| Compound | Symmetry | Case | Functional | Remark | Volume [Å³ per atom] | lab value |
|---|---|---|---|---|---|---|
| TiRuPb | P-62m | at 2 GPa | PW91 | doubtful: it relaxed to a cell whose proportions differ from the given one's by over 8% | 19.1 | - |
| HfTi2TaSi4 | Pmmm | at 16 GPa | MACE-MPA-0 (machine-learned potential) | - | 14.1 | - |
| PtTe2 (platinum ditelluride) | P-3m1 | - | r2SCAN meta-GGA | - | 26.1 | volume = 24.43 Å³/atom (diffraction) |
| AlGa2N3 | P3m1 | - | r2SCAN meta-GGA | - | 11.1 | - |
| rhombohedral BiFeO3 | R3c | - | DFT (PBE) | - | 12.8 | volume = 12.40 Å³/atom (10 K, diffraction) |
| Ta3AlC4 | Cmmm | - | DFT (PBE) | - | 10.7 | - |
| MgIr2O4 | Fd-3m | - | r2SCAN meta-GGA | - | 11.7 | - |
| TaV2CN2 | Amm2 | - | PET-OMAD-S (machine-learned potential) | - | 9.3 | - |
| layered lithium cobalt dioxide | R-3m | - | DFT (PBEsol) | - | 7.9 | volume = 8.04 Å³/atom (298 K, diffraction) |
| InGaSb2 | P3m1 | - | SevenNet-l3i5 (machine-learned potential) | - | 33.2 | - |
| ZnSe (zinc monoselenide) | P6_422 | - | DFT-LDA | - | 19.4 | ZnSe (F-43m): volume = 22.76 Å³/atom (diffraction) |
| cubic perovskite barium metastannate | - | +2.4% biaxial strain in the (110) plane | PET-OMAD-S (machine-learned potential) | - | 14.5 | unstrained BaSnO3 (Pm-3m): volume = 13.87 Å³/atom (diffraction) |
| CO2 (carbon dioxide) | P6_222 | - | DFT (PBEsol) | - | 8.1 | CO2 (Pa-3): volume = 14.82 Å³/atom (150 K, diffraction) |
| VPtSe2Te2 | P2/m | - | PBE+D3(BJ) | - | 22.6 | - |
| HgZn5S4Se2 | Cm | +1.5% biaxial strain in the (001) plane | Stillinger-Weber (force field) | - | 22.1 | - |
| CeIr2Ga2 | I4/mmm | - | DFT (PBEsol) | - | 17.7 | - |
| Zr2Rh4AlBi | R-3m | - | DFT (PBEsol) | - | 16.7 | - |
| NaYAsBr | R3m | -1% biaxial strain in the (0001) plane | PET-OMAD-S (machine-learned potential) | - | 26.1 | - |
| MnFeNi6 | P4/mmm | - | DFT (PBEsol) | - | 10.7 | - |
| TlF (thallium monofluoride) | F-43m | - | DFT (PBEsol) | - | 26.9 | TlF (Pma2): volume = 20.52 Å³/atom (diffraction) |
| MgTe (magnesium telluride) | Fm-3m | - | r2SCAN meta-GGA | - | 26.3 | MgTe (P63mc): volume = 32.42 Å³/atom (diffraction) |
| Ga7CCl12 | R-3 | at 4 GPa | DFT (PBE) | - | 20.0 | - |
| Zr | Ibam | - | DFT (PBEsol) | - | 22.4 | Zr (Im-3m): volume = 23.72 Å³/atom (diffraction) |
| ZnTe (zinc telluride) | - | -3% biaxial strain in the (110) plane | DFT (PBE) | - | 28.4 | unstrained ZnTe (F-43m): volume = 28.22 Å³/atom (diffraction) |